We ran r2SCAN+U on Fe7CuSi4O16 (No. 7) and found that its volume is 10.9 Å³/atom. When Hf3ZrO6 (hafnium zirconium oxide) (No. 35) is calculated with r2SCAN, the shear modulus is 133 GPa and the Young's modulus is 340 GPa. We ran r2SCAN on Sc6Ta2C7 (scandium tantalum carbide) (No. 12) and found that its shear modulus is 122 GPa and its Young's modulus is 297 GPa. When zircon-type gadolinium vanadate is calculated with HSE06, the volume is 13.7 Å³/atom. As measured, it has a volume of 13.63 Å³/atom (diffraction). When the (10-1) surface of ScHf5N3 (C2/m) is calculated with r2SCAN (remark: on (10−1), next to Hf and Sc), the energy of H2's fragments side by side in r2SCAN is -2.43 eV. We ran r2SCAN+rVV10 on YCaSi2Te6(201) surface (No. 4) (remark: perhaps lowered by a distortion) and found that its surface energy is 0.42 J/m2. We ran r2SCAN on the (10-10) facet of LaNiZn intermetallic (No. 189) (NSP calculation) and found that its surface energy is 1.09 J/m2. We ran r2SCAN on Sr5PbIr4O18 (strontium lead iridium oxide) (No. 1) and found that its bulk modulus is 71 GPa.